Simulation summary

Compound	Symmetry	Case	Theory	V/N [Å³/atom]	observed
tetragonal Ni5Au3	I4/mmm	-	EAM (force field)	13	-
trigonal HfPtS2Se2	P3m1	+1% uniaxial strain along [1-100]	r2SCAN+D3(BJ)	22	-
rutile vanadium(IV) oxide	P4_2/mnm	-1% uniaxial strain along [001]	PBEsol	10	unstrained VO2 (P42/mnm): volume = 9.77 Å³/atom (diffraction)
trigonal titanium(IV) oxide	P3_121	+0.5% uniaxial strain along [0001]	PBE	20	unstrained TiO2 (P42/mnm): volume = 10.39 Å³/atom (300 K, diffraction)
zinc-blende aluminium arsenide	F-43m	at 4 GPa	PBE	22	AlAs (F-43m) at ambient pressure: volume = 22.67 Å³/atom (diffraction)
trigonal Hf2WMo3N6	P3m1	-	PET-OMAD-S (machine-learned potential)	10	-
Al2B3P5	R3m	-	r²SCAN	15	-
tetragonal Mg2CdZnO4	P4/mmm	-3% biaxial strain in the (001) plane	PBEsol	10	-
Cu3VSe2S2	Cmm2	+2.4% biaxial strain in the (010) plane	r²SCAN	21	-
FeCoB2	Pmc21	-	PBE	8	-
rhombohedral SnSb2O4	R-3m	at 0.5 GPa	PBE+D3(BJ)	16	-
ScAl3C3	P63/mmc	+2.25% biaxial strain in the (0001) plane	BLYP	13	unstrained ScAl3C3 (P63/mmc): volume = 11.68 Å³/atom (diffraction)
Pb2TiNbO6	P4/mmm	-1.5% uniaxial strain along [110]	PW91	13	-
half-Heusler magnesium silver antimonide	-	+2.4% biaxial strain in the (001) plane	r²SCAN	23	unstrained MgAgSb (I-4c2): volume = 22.27 Å³/atom (diffraction)
ZrTa4C5	R-3m	-	PET-OMAD-S (machine-learned potential)	11	-
tetragonal Hf3ZrO8	P4/mmm	-	r²SCAN	11	-
β′-CuZn	-	-	r²SCAN	13	volume = 12.77 Å³/atom (diffraction)
tetragonal Mn6RuPtN2	P4/mmm	-1% biaxial strain in the (110) plane	SevenNet-0 (machine-learned potential)	11	-
hexagonal Li2Fe3TeO8	P6_3mc	at 1.5 GPa	PBE	11	-
Rh2Co4Ni	Imm2	-0.8% biaxial strain in the (100) plane	PBE	12	-
cubic BaZrO3	Pm-3m	started as P4mm	rigid-ion Morse (force field)	15	volume = 14.73 Å³/atom (diffraction)
Janus SnSSe	P3m1	-	PBEsol+D3(BJ)	22	-
trigonal CdHgS2	P3m1	P3m1 order with 17% unlike pairs	RPBE	28	-
Hf3TaC4	Pm-3m	-	r²SCAN	12	-
trigonal Ga3AlN3Sb	P3m1	-	rev-vdW-DF2	15	-
orthorhombic titanium orthosilicate	Cmmm	+1% biaxial strain in the (010) plane	rigid-ion Morse (force field)	10	-
tetragonal BaCaTi2O6	P4/mmm	-	PET-OMAD-S (machine-learned potential)	12	-
bcc platinum	-	-	revPBE	16	Pt (Fm-3m): volume = 15.08 Å³/atom (diffraction)
C15 ZrZn2	-	-	PET-OMat-S (machine-learned potential)	17	volume = 16.86 Å³/atom (diffraction)
trigonal InAlPAs	P3m1	+3% uniaxial strain along [11-20]	PBE	25	-
orthorhombic TiWSn4	Fdd2	+1.5% biaxial strain in the (001) plane	PET-MAD-S 1.6 (machine-learned potential)	22	-
rhombohedral AlGaF6	R-3	+2.25% biaxial strain in the (0001) plane	PBE+D3	11	-